When ZrCoGa [P-62m] is calculated with r²SCAN, the calculated band gap is 0.00 eV. We ran the study of a defect (r2SCAN, against HSE06's band edges, with one trapped carrier's self-interaction removed) on the Cd_In defect in InAlN2 [Pna2_1] and found that its E_f(defect) at EF = (EV + EC)/2 for the most favorable chemical potentials is 2.15 eV and its formation energy of the defect on its preferred site (Fermi level at midgap, most favourable chemical potentials) is 2.15 eV. When Mg2WMoO6 [P1] is calculated with r2SCAN+U, the mean atomic volume is 11.0 Å3/atom. We ran r²SCAN on Fe13Ni3 [Amm2] and found that its largest atomic magnetic moment is 2.92 Bohr magnetons, its saturation magnetization is 2.41 T, its magnitude of the spin polarisation of the Fermi-level density of states is 60 % and its ferromagnetic stabilization energy relative to the lowest competing magnetic order is 79 meV per magnetic atom. When Ag6Mo10O33 [P-1] is calculated with HSE06, the calculated direct gap Eg^dir is 3.15 eV and the calculated band gap with SOC is 3.06 eV. When Ag8Ge4TeSe4S7 [P1] is calculated with r2SCAN, without spin-orbit coupling, over all directions, the electron effective mass is 0.16 mₑ. We ran HSE06 on TbRhAs [Pnma] (remark: 4f levels left out) and found that its calculated band gap is 0.00 eV. We ran r²SCAN on Ti3Zn2Ga [Cmmm] (without spin polarization) and found that its mean atomic volume is 15.3 Å3/atom. We ran the study of adsorption in BEEF-vdW (on RPBE's structures) on the (010) face of WMo [Cmmm] and found that its standard deviation of the oxygen adsorption energy over the BEEF-vdW ensemble is 0.17 eV, its standard deviation of the nitrogen adsorption energy over the BEEF-vdW ensemble is 0.15 eV and its σ_BEEF-vdW(ΔE_ads(N) − ΔE_ads(O)) is 0.20 eV. We ran r²SCAN on Sc6O5 [C2/m] and found that its crystal elongation from the Wulff construction is 1.02, its ECS flatness is 1, its relative area of the most exposed facet family in the Wulff construction is 47 %, its surface energy weighted by Wulff facet area fractions is 1.137 J/m2, its formation energy at a particle size of 5 nm is -2.733 eV per atom and its equilibrium morphology sphericity is 0.88. Experiment gives Ge2SeS (alloy, Pnma) a band gap of 1.38 eV (polarised absorption and photoreflectance). When Ge2SeS [P21/m] is calculated with evGW0, the calculated band gap is 1.77 eV. We ran HSE06+D3 on Cs2GeI4 [I4/mmm] and found that its mean atomic volume is 44.5 Å3/atom. We ran r²SCAN on the (120) face of Ag8Ga7SbO16 [P1] and found that its surface energy γ is 0.80 J/m2. When Mg4Ir7Ge6 [Im-3m] is calculated with r²SCAN, the density ρ is 11.77 g cm⁻³, the ΔE vs. competing phases is -23 meV atom⁻¹, the crystal binding energy relative to isolated atoms is 5.18 eV per atom and the density of states at the Fermi level is 0.40 per eV per atom. When a dilute Ga solute in rock-salt zirconium mononitride is calculated with r²SCAN, the dilute heat of solution of Ga is 1.76 eV, the gallium solution energy E_sol at saturation is 1.92 eV and the change in supercell volume due to one Ga atom is -3.1 Å3. When Ba2SiTe2Se2 [P2_1/m] is calculated with HSE06, the calculated direct gap Eg^dir is 2.32 eV.